Computed values

| Compound | Symmetry | Case | Functional | Volume [Å³ per atom] | experimental value |
|---|---|---|---|---|---|
| trigonal GaIn5P6 | P31m, No. 157 | - | DFT-r2SCAN | 25 | - |
| tetragonal HgW8 | I4/mmm, No. 139 | +1.2% uniaxial deformation along [001] | HISS | 16 | - |
| rhombohedral MgSiS3 | R-3, No. 148 | - | rVV10 | 18 | - |
| monoclinic ordered Al0.25Ga0.75Se0.5S0.5 | Pm, No. 6 | - | PET-OMat-S+D3(BJ) (machine-learned potential) | 23 | - |
| orthorhombic CoGe2 (cobalt digermanide) | Cmce, No. 64 | - | CHGNet 0.3.0 (machine-learned potential) | 15 | - |
| rhombohedral ordered PbSnSe0.5Te1.5 | R-3m, No. 166 | - | DFT-PBEsol | 31 | - |
| orthorhombic Na6K3As2P | Immm, No. 71 | - | HSE03 | 25 | - |
| tetragonal PdCoMn4V6 | I4/mmm, No. 139 | - | PET-OMat-S (machine-learned potential) | 12 | - |
| monoclinic Sn5GeSi3C | Cm, No. 8 | under 1.5 GPa | DFT (LDA) | 24 | - |
| trigonal Nb2SrBa3O9 | P-3m1, No. 164 | +2.4% (0001) biaxial strain | DFT-r2SCAN | 16 | unstrained Nb2SrBa3O9 (P63/mmc): volume = 16.33 Å³/atom (diffraction) |
| Ga2PN | P4/mmm | - | MACE-MPA-0 (machine-learned potential) | 13 | - |
| SrZrO3 | Imma | - | rigid-ion Morse (force field) | 14 | SrZrO3 (Pnma): volume = 13.79 Å³/atom (diffraction) |